With DFT (r2SCAN), we obtain for monoclinic Berthollet's salt an electronic part of the relative permittivity at the r²SCAN level of 2.14.
With DFT (r2SCAN), we obtain for MgSiF6 (P312) an electronic part of the relative permittivity at the r²SCAN level of 1.93.
As measured, BPO4 (tetragonal I-4) has an electronic permittivity of 2.7 (single crystal, in the basal plane, 300 K, FTIR reflectivity). With DFT (r2SCAN), we obtain for boron phosphate (No. 218) an electronic part of the relative permittivity at the r²SCAN level of 2.19.
Calculations on TlGa(SeO4)2 (No. 150) with DFT (r2SCAN) yield an electronic part of the relative permittivity at the r²SCAN level of 3.14.
Calculations on YBi3O6 (No. 148) with DFT (r2SCAN) yield an electronic part of the relative permittivity at the r²SCAN level of 5.10.
Calculations on LiMg2InTe4 (No. 31) with DFT (r2SCAN) yield an electronic part of the relative permittivity at the r²SCAN level of 5.60.
With DFT (r2SCAN), we obtain for Li3GaB2O6 (No. 122) an electronic part of the relative permittivity at the r²SCAN level of 2.93.
With DFT (r2SCAN), we obtain for calcite-type magnesium carbonate an electronic part of the relative permittivity at the r²SCAN level of 2.67.